MgCoO2 (#26) by DFT-PBE (remark: not the ground state) -> maximum local spin moment 2.630 μ_B
Fe2P-type Pt2Ge (P-62m) by DFT (LDA) -> density of states N(E) averaged over approximately EF ± 0.2 eV 0.230 states/eV per atom
Zn5S4Se (R3m) by r²SCAN0 -> computed minimum direct band gap 3.848 eV
Al2Ni (#225), fixed Al2Cu cell by MACE-MPA-0 (machine-learned potential) -> shear modulus (VRH average) 47.06 GPa, isotropic Young's modulus in the Voigt–Reuss–Hill (VRH) scheme 117.2 GPa, C11 132.6 GPa, C12 48.96 GPa, C44 50.89 GPa, Poisson's ratio (Voigt–Reuss–Hill average) 0.246
SrCaTi2O6 (#121), (001) biaxial strain, ε = -0.8% by DFT-PBEsol -> lattice constant a 5.369 Å, unit-cell edge length c 7.857 Å, ρ_calc 4.683 g cm⁻³, ⟨dNN⟩ 2.052 Å, shortest O–neighbor distance in the first coordination shell 1.938 Å, first-shell O bond distance (max.) 1.964 Å
HgSe2 (#205) by WC -> computed electronic band gap 0.00 eV
KCa4AsO3 (#187), (10-10) biaxial strain, ε = -1% by DFT-PBEsol -> computed electronic band gap 1.30 eV
Sn4S2SeTe (#6), (001) biaxial strain, ε = -0.5% by DFT (LDA) -> cell volume per atom 25.7 Å^3/atom
CdMgSSe (P3m1) by MACE-MPA-0 (machine-learned potential) -> cell volume per atom 26.7 Å^3/atom
PdCo4 (#139) by DFT-PBEsol -> cell volume per atom 11.3 Å^3/atom
SrCaCu2O4 (I4/mmm), -1% biaxial strain in the (001) plane by PW91 -> density of states N(E) averaged over approximately EF ± 0.2 eV 0.185 states/eV per atom, total energy per atom referenced to zero strain 3.300 meV per atom, average in-plane stress (tensile positive) -3.935 GPa
InAlN2 (P3m1), -3% uniaxial strain along [0001] by DFT-PBEsol -> lattice constant a 3.345 Å, unit-cell edge length c 10.53 Å, ρ_calc 5.531 g cm⁻³, ⟨dNN⟩ 1.959 Å, shortest Al–neighbor distance in the first coordination shell 1.859 Å, first-shell Al bond distance (max.) 1.990 Å
ZrSi5C6 (#156) by DFT-PBE -> electron band mass 0.87 m0
SiPBr (#46), [001] axis strained by +3%, remaining dimensions unchanged by HSE06@PBE -> computed electronic band gap 1.76 eV
InScAl2N4 (P3m1), on the lattice of InGaAl2N4 by DFT-PBE -> hole effective mass (harmonic mean over directions) 0.761 m0
ScIn2AlO6 (R3) by DFT-PBEsol -> lattice constant a 5.274 Å, unit-cell edge length c 14.05 Å, ρ_calc 5.851 g cm⁻³, ⟨dNN⟩ 1.986 Å
NbRu4MoC6 (#187), [0001] axis strained uniaxially by +3% by DFT-PBEsol -> density of states N(E) averaged over approximately EF ± 0.4 eV 0.529 states/eV per atom, total energy per atom referenced to zero strain 17.65 meV per atom, uniaxial stress (+ tensile, − compressive) 18.83 GPa
Pb2ZrSnO6 (#87) by DFT-PBEsol -> hole effective mass (harmonic mean over directions) 0.813 m0
rock-salt GeS (Fm-3m) by SevenNet-0 (machine-learned potential) -> cell volume per atom 20.2 Å^3/atom [experimental value: GeS (Pnma): volume = 20.48 Å³/atom (diffraction)]
orthorhombic GdScO3, [010] axis strained by +1.6%, remaining dimensions unchanged by DFT-PBEsol -> net spin moment 1.40 μB per atom
delta-Ni5Ga3 by revTPSS -> density of states N(E) averaged over approximately EF ± 0.2 eV 0.497 states/eV per atom
CdZnSSe (#8) by rSCAN (remark: doubtful: it includes the strain energy of another functional's geometry) -> E_f -0.82 eV/atom
rock-salt InAs (Fm-3m), +1.6% biaxial strain in the (111) plane, other dimensions held by DFT-PBEsol (remark: without LO-TO splitting) -> highest Γ-point phonon frequency 110 cm-1 [experimental value: unstrained InAs (F-43m): highest zone-centre phonon = 221.8 cm⁻¹ (polycrystal, 295 K, micro-Raman)]
TaNbW2S8 (#25) by PBE+D3(BJ) -> lattice constant a 3.224 Å, length of lattice vector b 12.01 Å, unit-cell edge length c 5.590 Å, ρ_calc 6.888 g cm⁻³, ⟨dNN⟩ 2.433 Å
SrFeNC2 (#123) by DFT-PBEsol (remark: doubtful: it includes the strain energy of another functional's geometry) -> E_f 0.90 eV/atom
β-Si3N4, P63/m before relaxation by DFT-PBEsol -> cell volume per atom 10.5 Å^3/atom [experimental value: volume = 10.39 Å³/atom (150 K, diffraction)]
Fe2AsBr (#187), FM by DFT (LDA) (remark: doubtful: it includes the strain energy of another functional's geometry) -> E_f 0.06 eV/atom
K2TaNbO6 (#160), (0001) biaxial strain, ε = +1.5% by DFT-PBE -> lattice constant a 5.801 Å, unit-cell edge length c 13.94 Å, ρ_calc 5.493 g cm⁻³, ⟨dNN⟩ 2.093 Å, shortest O–neighbor distance in the first coordination shell 1.916 Å, first-shell O bond distance (max.) 2.168 Å
SnCl4 (#13) by SevenNet-0+D3(BJ) (machine-learned potential) -> cell volume per atom 26.9 Å^3/atom
LaYAl2O6 (#155), ε_biax = +2.4% in the (0001) plane, all other strains zero by DFT-PBEsol -> computed minimum direct band gap 4.519 eV
Mg3Cd2O5 (#139), (100) biaxial strain, ε = +2.4% by DFT-PBEsol -> cell volume per atom 11.5 Å^3/atom
CdHgS2 (#156), [11-20] axis strained uniaxially by +1% by DFT-PBEsol -> total energy per atom referenced to zero strain 0.336 meV per atom, uniaxial stress (+ tensile, − compressive) 0.482 GPa